Calculated properties

compound	space group	system	theory	remark	result	experiment
ZrNiSi4	R-3m	on the lattice of TiNiSi4	WC	-	average DOS within approximately ±0.2 eV of the Fermi level 0.255 states/eV per atom	-
Ba1 Mn1 Sb2	I4/mmm	-	DFT-PBE	not the ground state	average DOS within approximately ±0.2 eV of the Fermi level 0.765 states/eV per atom; spin polarisation of the electronic states near the Fermi level -21.08 %; largest local spin magnetic moment μ<sub>spin</sub> 3.858 μB	ordered moment 3.95 μB (for Mn, at 4 K, by neutron diffraction, on a single crystal)
Ti2PtNiSi4	Pm	+1% biaxial strain in the (001) plane	DFT (LDA)	-	average DOS within approximately ±0.2 eV of the Fermi level 0.315 states/eV per atom; energy relative to the unstrained structure 1.855 meV per atom; average in-plane stress (tensile positive) 2.196 GPa	-
B2 LiAg	-	+2% axial strain along [110] at fixed cross-section	DFT-PBEsol	-	average DOS within approximately ±0.2 eV of the Fermi level 0.294 states/eV per atom; energy relative to the unstrained structure 1.416 meV per atom; axial stress under uniaxial loading (tensile positive) 1.681 GPa	-
O6 Pb2 Ta1 Ti1	P4/mmm	using the Ba<sub>2</sub>TiTaO<sub>6</sub> cell parameters	DFT-PBE	-	average DOS within approximately ±0.2 eV of the Fermi level 0.276 states/eV per atom; spin polarisation of the electronic states near the Fermi level 50.81 %; largest local spin magnetic moment μ<sub>spin</sub> 0.730 μB	-
Hg1 Li2 Sn1	F-43m	-	r2SCAN+D3(BJ)	doubtful	average DOS within approximately ±0.2 eV of the Fermi level 0.075 states/eV per atom	-
CoAgGaSb	Pmn21	-	DFT-PBEsol	-	average DOS within approximately ±0.2 eV of the Fermi level 0.613 states/eV per atom	-
Bi1 Ga1 Ge2 Te5	P3m1	-	rev-vdW-DF2	doubtful: the cells may differ in a second way, such as a distortion that only some of them made, so their differences needn't come from the stated change	average DOS within approximately ±0.2 eV of the Fermi level 0.408 states/eV per atom	-
Mo1 Sb2	Pnnm	using the CrSb<sub>2</sub> cell parameters	LDA (VWN)	-	average DOS within approximately ±0.2 eV of the Fermi level 0.787 states/eV per atom	-
RuPtInSb	Cm	-	DFT (r2SCAN)	-	average DOS within approximately ±0.2 eV of the Fermi level 0.413 states/eV per atom	-
Fe2 S2 Se1	-	2D slab	DFT-PBE	not the ground state	average DOS within approximately ±0.2 eV of the Fermi level 1.083 states/eV per atom; spin polarisation of the electronic states near the Fermi level -4.27 %; largest local spin magnetic moment μ<sub>spin</sub> 0.832 μB	-
GeC	Cm	-1.2% uniaxial strain along [010]	DFT-PBEsol	-	average DOS within approximately ±0.2 eV of the Fermi level 0.153 states/eV per atom; energy relative to the unstrained structure 1.974 meV per atom; axial stress under uniaxial loading (tensile positive) -3.802 GPa	-
Ni3 Pd1 Si4	Pm	-	DFT-PBEsol	-	average DOS within approximately ±0.2 eV of the Fermi level 0.285 states/eV per atom	-
S4 Sn1 V1	P-3m1	-	vdW-DF	doubtful	average DOS within approximately ±0.2 eV of the Fermi level 0.452 states/eV per atom; spin polarisation of the electronic states near the Fermi level 95.48 %	-
F1 K1 N2 W1	P4/mmm	-	DFT (LDA)	-	average DOS within approximately ±0.2 eV of the Fermi level 0.308 states/eV per atom	-
B2 iron monoaluminide	-	(001)-plane biaxial strain: +1.6%, cell clamped out of plane	DFT (r2SCAN)	-	average DOS within approximately ±0.2 eV of the Fermi level 1.144 states/eV per atom; ⟨v<sub>F</sub>⟩ 3.195 10⁵ m/s; spin polarisation of the electronic states near the Fermi level -70.08 %; largest local spin magnetic moment μ<sub>spin</sub> 2.186 μB	unstrained FeAl (Pm-3m): ordered moment 0 μB (for Fe)
Se4 Sn1 Zr1	Cmmm	3 GPa	rev-vdW-DF2	-	average DOS within approximately ±0.2 eV of the Fermi level 0.238 states/eV per atom	-
Fe1 Pt3 Si4	R3	using the FeCo<sub>3</sub>Si<sub>4</sub> cell parameters	DFT-PBEsol	-	average DOS within approximately ±0.2 eV of the Fermi level 0.317 states/eV per atom	-
Si4 Ta1 Ti3	Pmmm	(001)-plane biaxial strain: +4.5%, cell clamped out of plane	LAK	-	average DOS within approximately ±0.2 eV of the Fermi level 0.570 states/eV per atom	-
Co1 Mn1 P1	P-62m	-	DFT-PBE	-	average DOS within approximately ±0.2 eV of the Fermi level 0.473 states/eV per atom; spin polarisation of the electronic states near the Fermi level -43.82 %; largest local spin magnetic moment μ<sub>spin</sub> 2.901 μB	-
HgSbSe2	R-3m	-	rVV10	-	average DOS within approximately ±0.2 eV of the Fermi level 0.516 states/eV per atom; ⟨v<sub>F</sub>⟩ 6.669 10⁵ m/s	-
face-centered cubic titanium	-	-	DFT-PBEsol	-	average DOS within approximately ±0.2 eV of the Fermi level 1.647 states/eV per atom; ⟨v<sub>F</sub>⟩ 3.559 10⁵ m/s; Hill shear modulus 37.12 GPa; E<sub>VRH</sub> 100.5 GPa; total energy relative to the hexagonal close-packed (A3) phase 57.68 meV per atom; isotropic Poisson ratio (VRH) 0.354	Ti (P63/mmc): shear modulus 44.8 GPa (polycrystal, 298 K), Young's modulus 107 GPa (in tension), Poisson's ratio 0.34 (>99% pure)
As2 Pb1 Sn1	P-6m2	using the PbSnSb<sub>2</sub> cell parameters	DFT (LDA)	doubtful	average DOS within approximately ±0.2 eV of the Fermi level 0.414 states/eV per atom	-
La1 Se4 V1	P2/m	-	PBE+D3(BJ)	-	average DOS within approximately ±0.2 eV of the Fermi level 0.642 states/eV per atom; spin polarisation of the electronic states near the Fermi level 61.06 %; largest local spin magnetic moment μ<sub>spin</sub> 1.470 μB	-